Computed values

## SnO₂ (tin dioxide) (space group P3₂21)
PBEsol results
computed band gap: 1.70 eV
expt.: SnO2 (tetragonal): band gap 3.6 eV (bulk value)

## ice VIII (water), -0.5% isotropic strain within the (001) plane
PBE+D3(BJ) results
remark: without LO-TO splitting
top optical phonon: 3443 cm-1
expt.: unstrained H2O (I41/amd): highest zone-centre phonon 3477 cm⁻¹ (powder, 100 K, Raman scattering)

## As₂AlB₃N₆ (space group P3m1), P = 2 GPa
rev-vdW-DF2 results
computed band gap: 0.00 eV

## ordered Si₀.₅Ge₀.₅ (space group P6₃mc), -1.5% isotropic strain within the (0001) plane
GFN1-xTB (tight binding) results
lowest optical phonon at the zone centre (negative if imaginary): 45.23 cm⁻¹